Ag9Ge2O8(NO3) (P1); DFT-r2SCAN; average volume per atom: 14 A^3/atom
ZrCu6Si2 (P4/mmm); DFT-r2SCAN; average volume per atom: 13 A^3/atom
NiBe7Sn8As16 (I-4); DFT-r2SCAN; average volume per atom: 22 A^3/atom
ordered CuAlTe0.5Se1.5 (C2); r2SCAN+rVV10; average volume per atom: 23 A^3/atom
Sr2Pt3CuSi4 (P-4m2); DFT-r2SCAN; average volume per atom: 18 A^3/atom
GdRh (Pm-3m); DFT-r2SCAN; average volume per atom: 20 A^3/atom; vs measured: volume 20.27 Å³/atom (diffraction)
CuGa2AsTe2 (Cm); r2SCAN+rVV10; average volume per atom: 25 A^3/atom
Cd8Zn23CoTe32 (P-42m); r2SCAN+rVV10; average volume per atom: 30 A^3/atom
GaAl4Sb5 (R3m); DFT-r2SCAN; average volume per atom: 29 A^3/atom
HfPdAu2 (Pmmn); DFT-r2SCAN; average volume per atom: 17 A^3/atom
Y3Fe4Al2 (P-1); DFT-r2SCAN; average volume per atom: 18 A^3/atom
Al2TeSe2 (I41md); DFT-r2SCAN; average volume per atom: 29 A^3/atom
SrRh6Sb4 (P-6m2); DFT-r2SCAN; average volume per atom: 18 A^3/atom
CaIrSi2 (Cmcm); DFT-r2SCAN; average volume per atom: 18 A^3/atom
CsI (Fm-3m); r2SCAN+rVV10; average volume per atom: 56 A^3/atom; vs measured: CsI (Pm-3m): volume 47.62 Å³/atom (diffraction)
zincblende YN; DFT-r2SCAN; average volume per atom: 18 A^3/atom; vs measured: YN (Fm-3m): volume 14.65 Å³/atom (diffraction)